DFT results

melilite-type Ba2CuGe2O7; r2SCAN; density 5.04 g/cm³; energy above competing phases 29 meV/atom; cohesive energy 5.15 eV/atom
orthorhombic MgB4 [Pnma, no. 62]; derived from HSE06, and from the study of doping limits (r2SCAN+rVV10, against HSE06's band edges); span between the two doping limits 2.45 eV
monoclinic Y4C7 [P21/c, no. 14]; r2SCAN+rVV10; volume 14 Å³ per atom
monoclinic Zn2Ge2AsP3 [C2, no. 5], (100) facet; r2SCAN; surface energy 0.9 J/m²
MnFeAl [Pnma]; r2SCAN; density 5.80 g/cm³; energy above competing phases 25 meV/atom; cohesive energy 4.04 eV/atom; states at Fermi level 0.45 per eV per atom
Ag6GeO4(SO4) [I41/amd]; r2SCAN; elongation of the equilibrium shape 1.45; flatness of the equilibrium shape 1; share of the equilibrium shape on its main form of face 53 %; mean surface energy of the equilibrium shape 0.527 J/m²; formation energy of a 5 nm particle -0.796 eV per atom; sphericity of the equilibrium shape 0.91
monoclinic Ca4SiN4 [P21/c, no. 14]; r2SCAN; volume 15 Å³ per atom; vs lab value: volume = 15.05 Å³/atom (293 K, diffraction)
high-pressure clinoenstatite (MgSiO3); r2SCAN; calculated band gap 5.6 eV; vs lab value: MgSiO3 (enstatite, Pbca): band gap = 8.8 eV (300 K, normal-incidence specular reflectance)
trigonal Ni2SnSe3 [P-3m1, no. 164]; r2SCAN+rVV10; shear modulus 35 GPa; Young's modulus 90 GPa
orthorhombic Cs2Te3 [Cmc21, no. 36]; the study of doping limits (r2SCAN, against HSE06's band edges); p-type doping limit above the valence-band top 0.04 eV
tetragonal CuAu5Si [P4/mmm, no. 123]; r2SCAN; shear modulus 32 GPa; Young's modulus 90 GPa
triclinic Sn24Ge7SiO40 [P1, no. 1]; r2SCANh; magnetic moment 0.0 μB per atom
tetragonal LaCuOS [P4/nmm, no. 129], (101) facet; r2SCAN; surface energy 0.8 J/m²
HfTi3N [Pmn21]; r2SCAN; density 7.18 g/cm³; energy above competing phases 53 meV/atom; cohesive energy 5.88 eV/atom; states at Fermi level 0.59 per eV per atom
monoclinic Ba2Ru3O10 [C2/m, no. 12], (11-1) facet; r2SCAN; surface energy 0.7 J/m²
HgCd3 [P63/mmc]; r2SCAN+rVV10; bulk modulus 55 GPa